DFT results

Q: What does vdW-DF3-opt1 give for the Y$_2$Pt$_6$Si (110) surface (C2/m, No. 12) (9.5 Å thick film)?
A: The average DOS within approximately ±0.2 eV of the Fermi level is 0.487 states/eV per atom.

Q: What does rev-vdW-DF2 give for Heusler TiCo2Al (Fm-3m)?
A: The average DOS within approximately ±0.4 eV of the Fermi level is 0.607 states/eV per atom, the spin polarization near E$_F$ is 36.32 % and the highest spin magnetic moment among all atomic sites is 0.554 Bohr magnetons.
In the lab, it shows an ordered moment of 0.35 μB (for Co).

Task: estimate the r²SCAN result for the Ta$_3$W$_4$Cr (110) surface (P4/mmm, No. 123) (6.7 Å thick film).
Answer: average nearest-neighbor distance 2.667 Å, film thickness t from the outermost nuclear positions 4.520 Å and shortest nearest-neighbor distance 2.480 Å

Task: estimate the HSE06 result for a neutral V$_{\mathrm{Hf}}$ center (next to 2 C and 2 N) in Hf$_8$C$_2$N$_3$ (C2/m, No. 12) (supercell size: 26 atoms, reference: pure elements) (remark: doubtful: it includes the strain energy of another functional's geometry).
Answer: E$_{form}$ 4.99 eV